{"compound": "2H beta-GaSe", "system": "under biaxial strain of +0.8% in the (0001) plane", "method": "PBE+D3(BJ)", "volume [Å³/atom]": 24.7, "observed": "unstrained GaSe (P63/mmc): volume = 24.24 Å³/atom (diffraction)"}
{"compound": "SnSi2Ge3", "space_group": "I-4m2", "method": "revPBE", "remark": "without LO-TO splitting", "highest zone-center phonon [cm-1]": 370}